Computed values

Formula & Symmetry & Functional & Volume per atom [Å^3/atom] & expt. \\
\hline
NiSi & F-43m & PET-OMat-S (machine-learned potential) & 17.0 & NiSi (Pnma): volume 12.15 Å³/atom (diffraction) \\
WTa3S2Se6 & P3m1 & rVV10 & 21.8 & - \\